Simulation summary

crystal; symmetry; functional; bulk resistivity at room temperature [μΩ·cm]; expt.
RhPd3Be4; Im-3m, #229; r2SCAN meta-GGA; 4.5; -
NbP; P-6m2; r2SCAN meta-GGA; 22.9; NbP (I41md): resistivity 73 μΩ cm (300 K)
YRuAsO; P4/nmm; DFT (PBEsol); 28.1; -
ScAl2Si2; P-3m1, #164; DFT (PBEsol); 15.4; -
ScTi2N3; P-3m1, #164; r2SCAN meta-GGA; 27.4; -
FeB-type titanium monosilicide; Pnma, #62; r2SCAN meta-GGA; 20.9; resistivity 60 μΩ cm (300 K)
Ru2B3; P6_3/mmc, #194; r2SCAN meta-GGA; 5.1; -
Pd4Be3; P4/mmm, #123; DFT (PBEsol); 5.1; -